Formula & Symmetry & Case & Method & Remark & Result & experimental value \\
\hline
half-Heusler TiPtGe & F-43m & at 10 GPa & PBEsol & - & computed band gap 0.93 eV & - \\
AgCuSb & F-43m & (001) plane strained biaxially by -1.5% & PET-OMAD-S (machine-learned potential) & without LO-TO splitting & top optical phonon 190 cm⁻¹ & - \\
I4MgV & P2/m & - & PBEsol+SOC & - & largest spin moment on one atom 2.609 μB; largest orbital moment on one atom, in size 0.031 μB & - \\
BaLiSScSe2 & Cmcm & (100) plane strained biaxially by +1% & HSE06 & - & computed smallest direct gap 2.413 eV; energy relative to the unstrained cell 1.542 meV/atom; mean in-plane stress, positive in tension 1.044 GPa & - \\
BaS3Sr2 & Immm & - & PBEsol & - & computed band gap 1.58 eV & - \\
BaMg8As6 & R-3 & - & PBEsol & doubtful & static permittivity 27.7 & - \\
Cl2Cs2F4Ti & C2/m & - & PBEsol & - & lattice constant a 11.25 Å; lattice constant b 6.852 Å; lattice constant c 7.154 Å; density 3.216 g/cm³; mean distance to the nearest neighbour 2.247 Å; β of the conventional cell 120.4 ° & - \\
Na3Ag3Sb2 & R-3m & -1% uniaxial strain along [0001] & HSE06 & - & volume 26.4 Å³ per atom & - \\
PtRuW2 & P4/mmm & - & r2SCAN & - & mean Fermi velocity 6.655 10⁵ m/s; Drude plasma energy (mean over directions) 6.340 eV; Drude plasma energy (in the basal plane) 6.476 eV; Drude plasma energy (along c) 6.060 eV; resistivity times mean free path, ρλ (mean over directions) 9.076 10⁻¹⁶ Ω m²; resistivity times mean free path, ρλ (in the basal plane) 8.799 10⁻¹⁶ Ω m² & - \\
Fe3Ni5 & P2/m & - & HSE06 & - & computed band gap 0.00 eV & - \\
Fr3IO & P63/mmc & - & r2SCAN & - & volume 43.7 Å³ per atom & - \\
HfMgPd2 & Fm-3m & (111) plane strained biaxially by +1% & LDA & - & density of states within about 0.2 eV of the Fermi level 0.590 states/eV per atom; mean Fermi velocity 5.996 10⁵ m/s & - \\
Mg4HgSSe4 & R3m & - & PBEsol & - & hole mass (harmonic mean over directions) 0.287 m_e & - \\
Ba3Cu2O5S2Sc2 & I4/mmm & - & GAM & - & hole mass (harmonic mean over directions) 1.367 m_e & - \\
NbPt & Pmma & +5.4% shear strain between [010] and [001] & PBEsol+DMFT & - & largest lasting moment of a d shell in the paramagnet 0.169 μB; largest instantaneous moment of a d shell 1.742 μB; mass enhancement of the quasiparticles 1.123 & - \\
ordered In1.5Ga0.5NSb & Cm & - & LDA & - & volume 21.6 Å³ per atom & - \\
Ag2CuNb & P4/mmm & - & r2SCAN & - & volume 16.7 Å³ per atom & - \\
scandium niobate (ScNbO4) & F-43m & - & PBEsol & - & volume 28.2 Å³ per atom & - \\
BaSiF6 & R-3m & +2% uniaxial strain along [0001] & PET-MAD-S 1.6 (machine-learned potential) & - & volume 13.2 Å³ per atom & unstrained BaSiF6 (R-3m): volume 13.08 Å³/atom (diffraction) \\
Au2Ga2MgSr & P-3m1 & - & LDA (VWN) & - & density of states within about 0.2 eV of the Fermi level 0.354 states/eV per atom & - \\
Au2CuLa & I4/mmm & - & r2SCAN & - & density 11.51 g/cm³; mean distance to the nearest neighbour 3.035 Å; lattice constant a 4.955 Å; lattice constant c 7.010 Å; mean distance from the Cu site to its 12 nearest neighbours 3.191 Å & - \\
MgCd3S2Se2 & R3m & at 4.5 GPa & r2SCAN & - & change in volume -6.798 % & - \\
Co2HfSi2 & I4/mmm & (100) plane strained biaxially by -3% & PBEsol+DMFT & - & computed band gap 0.00 eV & - \\
In2PAs & R-3m & - & GFN1-xTB (tight binding) & - & elastic constant C44 18.29 GPa; Poisson's ratio (Hill average) 0.349; Vickers hardness (empirical estimate) 2.515 GPa; longitudinal speed of sound in a polycrystal 3.805 km/s; transverse speed of sound in a polycrystal 1.831 km/s; elastic Debye temperature 201.7 K & - \\
Cu2MnSe4Si & I-42m & constrained to the Cu2CdSiSe4 lattice & SCAN & - & computed band gap 0.85 eV & - \\
MnPd2In & Fm-3m & +0.75% biaxial strain in the (001) plane & MACE-MPA-0 (machine-learned potential) & - & volume 16.5 Å³ per atom & - \\
BCaIr & P-6m2 & - & HSE06 & - & computed band gap 0.00 eV & - \\
Pb4Ge2SeTe5 & P3m1 & - & PET-OMat-S (machine-learned potential) & - & lowest optical phonon at the zone centre (negative if imaginary) 11.74 cm⁻¹ & - \\
In2N4ScY & Pmm2 & - & HSE06 & - & computed smallest direct gap 2.634 eV & - \\
GeLi2N2 & I4/mmm & - & PBEsol & - & static permittivity 6.3 & - \\
La2Mg2Pd & I4/mmm & - & PET-OMAD-S (machine-learned potential) & - & bulk modulus 44 GPa & - \\
SrPtAs2 & P2/m & - & OFR2 & - & density of states within about 0.2 eV of the Fermi level 0.108 states/eV per atom & - \\